## 1T-HfS2 in P-3m1, at 1 GPa
LDA results
computed electronic band gap: 0.43 eV
lab value: HfS2 (1T layered, P-3m1) at ambient pressure: band gap = 2.0 eV

## ZnGa2STe2Se in P1, -1.6% biaxial strain in the (100) plane
r2SCAN results
ε_s: 10.7

## monoclinic CaLaPt4 in C2/m
PBEsol results
density of states within about 0.4 eV of the Fermi energy: 0.645 states/eV per atom

## rhombohedral LiScAlBiO6 in R3, uniaxially strained by -1.5% along [1-100]
r²SCAN+SOC results
cell volume per atom: 10.9 Å^3/atom

## tetragonal Mn2C in I4/mcm
LDA results
remark: doubtful: it includes the strain energy of another functional's geometry
formation energy per atom: 0.27 eV per atom

## monoclinic GeSi3 in P2/m, under biaxial strain of -1% in the (010) plane
r²SCAN+rVV10 results
computed electronic band gap: 0.35 eV

## tetragonal AgSc2AsSe2 in I-4m2, uniaxially strained by +1% along [100]
WC results
computed electronic band gap: 0.98 eV

## tetragonal NbW5Ta2 in I4/mmm
PBEsol+DMFT results
highest long-lived on-site d-electron moment in the paramagnetic (PM) phase: 0.029 Bohr magnetons
largest instantaneous d-shell magnetic moment: 1.697 Bohr magnetons
m*/m_band: 1.008

## cubic ReO3, P = 3 GPa
HSEsol results
cell volume per atom: 12.6 Å^3/atom
lab value: ReO3 (Pm-3m) at ambient pressure: volume = 13.02 Å³/atom (diffraction)

## BaSb2As2O11 in R-3m
r²SCAN+D3(BJ) results
remark: without LO-TO splitting
highest-frequency Γ mode without LO–TO splitting: 1071 1/cm

## Hf5Zn in P-62m
rVV10 results
density of states within about 0.2 eV of the Fermi energy: 0.799 states/eV per atom

## orthorhombic LaCu4In in Cmmm
PBEsol results
formation energy per atom: -0.20 eV per atom